DFT results

In the lab, unstrained LaAlO3 (R-3c) shows a band gap of 5.6 eV (single crystal, optical measurement). GW (G0W0 from PBE) gives cubic perovskite LaAlO<sub>3</sub> (biaxial ε<sub>∥</sub> = -1.5%, (001) plane) a theoretical bandgap of 4.4 eV.
DFT-PBE predicts that WSiC2 (space group P63mc) has an electronic DOS in a window of about ±0.4 eV centered on the Fermi energy of 0.393 states/eV per atom.
In experiments on Y2O3 (Ia-3), the volume is 14.87 Å³/atom (diffraction). PET-OMat-S+D3(BJ) (machine-learned potential) predicts that Y<sub>2</sub>O<sub>3</sub> (space group R3m, no. 160) has a volume per atom of 15 Å^3/atom.
DFT-r2SCAN predicts that WReS<sub>3</sub>Se (space group P3m1, no. 156) (remark: doubtful: it includes the strain energy of another functional's geometry) has a formation energy from the elements of -0.6 eV/atom.
SevenNet-l3i5 (machine-learned potential) predicts that ordered CdSe<sub>0.5</sub>Te<sub>0.5</sub> (space group P3m1, no. 156) has a Hill-averaged shear modulus G<sub>H</sub> of 11.97 GPa, a Young's modulus (Voigt–Reuss–Hill average) of 32.42 GPa, an elastic constant C<sub>11</sub> of 53.56 GPa, an elastic constant C<sub>12</sub> of 32.05 GPa, an elastic constant C<sub>13</sub> of 24.80 GPa and an elastic constant C<sub>33</sub> of 62.69 GPa.
DFT (LDA) gives Rb<sub>2</sub>AgI<sub>3</sub> (space group P-3m1, no. 164) (in the unit cell of K<sub>2</sub>AgI<sub>3</sub>) a theoretical bandgap of 2.2 eV.
DFT-PBE gives monoclinic BaBiO<sub>3</sub> (space group C2/m, no. 12) (remark: doubtful) an electronic DOS in a window of about ±0.2 eV centered on the Fermi energy of 0.051 states/eV per atom.
HSE03 gives MoSeTe (space group P-6m2) a theoretical min. direct gap of 0.788 eV.
DFT-PBE predicts that Pt<sub>3</sub>Bi<sub>2</sub>Se<sub>2</sub> (space group I2<sub>1</sub>3, no. 199) (uniaxial strain ε = +1% along [110]) has a volume per atom of 23 Å^3/atom.
DFT-PBE gives GaBAsSb (space group R3m, no. 160) a formation energy from the elements of 0.2 eV/atom.
r2SCAN+D4 predicts that ordered Ga<sub>0.5</sub>Al<sub>0.5</sub>N (space group P3m1, no. 156) has a theoretical min. direct gap of 3.409 eV.
optB88-vdW gives an atomically thin sheet of GeBi<sub>2</sub>Te<sub>4</sub> a theoretical min. direct gap of 0.604 eV.
DFT (LDA) gives InAlO3 (space group R3c) (-2% biaxial strain in the (0001) plane) a volume per atom of 10 Å^3/atom.
DFT-PBEsol predicts that MnTi2SnO6 (space group R3) has a theoretical bandgap of 1.1 eV.
DFT-PBEsol predicts that AlBNP (space group P3m1, no. 156) (biaxial ε<sub>∥</sub> = -2%, (0001) plane) (remark: doubtful) has a static k value of 10.
PET-MAD-S 1.6 (machine-learned potential) gives K<sub>4</sub>LiGaF<sub>8</sub> (space group C2/m, no. 12) (remark: without LO-TO splitting) a top zone-centre optical mode of 553 cm-1.
DFT-PBEsol gives Cd<sub>2</sub>TiSiO<sub>6</sub> (space group Fm-3m, no. 225) a formation energy from the elements of -2.1 eV/atom.
As measured, unstrained BaTiO3 (Pm-3m) has a band gap of 3.41 eV (thermal gap from high-temperature equilibrium conductivity (above 600 C), conductivity minimum vs PO2). PBEsol+U predicts that cubic BaTiO3 (space group Pm-3m) (-1% uniaxial strain along [001]) has a theoretical bandgap of 2.2 eV.
DFT-PBE gives Li<sub>2</sub>NbOsS<sub>6</sub> (space group R-3, no. 148) an electronic DOS in a window of about ±0.2 eV centered on the Fermi energy of 0.710 states/eV per atom.
DFT-PBE predicts that CaFe2HfO6 (space group R32) (at 6 GPa) has an electronic DOS in a window of about ±0.2 eV centered on the Fermi energy of 0.580 states/eV per atom, a spin polarization near E<sub>F</sub> of -48.11 % and a maximum spin magnetic moment on a single atom of 2.175 μB.
GFN1-xTB (tight binding) predicts that ordered Sn<sub>0.2</sub>Si<sub>0.8</sub>C (space group R3m, no. 160) (+1.5% biaxial strain parallel to (10-10), zero out-of-plane strain) (remark: doubtful) has an electron band mass of 0.67 m0.
DFT-PBEsol gives GeSi5 (space group I-4m2) a frequency of the lowest Γ-point optical mode (negative values denote imaginary frequencies) of 108.1 cm-1.
mBJ gives Mg<sub>3</sub>ScGaO<sub>6</sub> (space group R3m, no. 160) a m<sub>h</sub>* (harmonic average over directions) of 1.686 m0.
DFT-HSE06 predicts that Zn<sub>2</sub>GeHfO<sub>6</sub> (space group R3, no. 146) (biaxial ε<sub>∥</sub> = -0.8%, (0001) plane) has a theoretical min. direct gap of 4.875 eV.
DFT-PBE gives Hf3NbTi2C6 (space group C2/m) (+1% biaxial strain in the (001) plane) a theoretical bandgap of 0.0 eV.
DFT-PBE predicts that TiCo<sub>2</sub>Al<sub>3</sub> (space group P-3m1, no. 164) has a theoretical bandgap of 0.0 eV.
DFT-PBEsol gives L11 CoPt (space group R-3m) (-4.5% uniaxial strain along [0001], other dimensions held) an average distance from each atom to its closest neighbor of 2.545 angstrom, a shortest bond length from Pt to its first coordination sphere of 2.545 angstrom and a maximum distance from Pt to its first-shell neighbors of 2.664 angstrom.
DFT-r2SCAN gives Ba2NaOsO6 (space group Fm-3m) a formation energy from the elements of -2.2 eV/atom.
DFT-PBE gives ZrO2 (space group P42/nmc) (+0.5% uniaxial strain along [110]) a frequency of the lowest Γ-point optical mode (negative values denote imaginary frequencies) of 67.06 cm-1.
revPBE predicts that CoNiRuSi<sub>6</sub> (space group Imm2, no. 44) (remark: doubtful: it includes the strain energy of another functional's geometry) has a formation energy from the elements of -0.3 eV/atom.
AIREBO (force field) gives 3R graphite (C) (initialized in the C2/m phase) (remark: doubtful: it includes the strain energy of another functional's geometry) an energy difference ΔE with respect to the P63/mmc phase of -0.03 meV per atom.
DFT-PBE predicts that TiCoSi (space group P-62m) (+0.5% biaxial strain in the (0001) plane) has a lattice strain Δd/d<sub>0</sub> of the (0001) planes of -0.474 %.